DFT results

YIn2AlN4 (Pm) / DFT-PBEsol (remark: without LO-TO splitting) / ω_max(Γ): 678 cm-1
NbW2Mo (F-43m) / DFT-HSE06 (remark: without LO-TO splitting) / ω_max(Γ): 259 cm-1
BaAgGa3 (I-4m2), on the lattice of BaMgGa3 / DFT-HSE06 (remark: without LO-TO splitting) / ω_max(Γ): 160 cm-1
orthorhombic YInO3, -1.5% biaxial strain in the (001) plane / DFT-HSE06 (remark: without LO-TO splitting) / ω_max(Γ): 654 cm-1; vs lab value: unstrained YInO3 (P63cm): highest zone-centre phonon = 611 cm⁻¹ (powder, 295 K, Raman)
α-MgSO4, at 7.5 GPa / DFT (LDA) (remark: without LO-TO splitting) / ω_max(Γ): 1269 cm-1; vs lab value: MgSO4 (Pnma) at ambient pressure: highest zone-centre phonon = 1256 cm⁻¹ (powder, Raman spectroscopy)
MgAg2SiS4 (P-42m) / DFT-PBEsol (remark: without LO-TO splitting) / ω_max(Γ): 487 cm-1
beta-NaFeO2-type ZnGeN2, +1% uniaxial strain along [100] / DFT-PBEsol (remark: without LO-TO splitting) / ω_max(Γ): 758 cm-1; vs lab value: unstrained ZnGeN2 (Pna21): highest zone-centre phonon = 785.9 cm⁻¹ (single crystal, polarized micro-Raman)
ordered Cs0.5K0.5BeBr3 (Cm), +1.5% biaxial strain in the (100) plane, other dimensions held / DFT-PBEsol (remark: without LO-TO splitting) / ω_max(Γ): 539 cm-1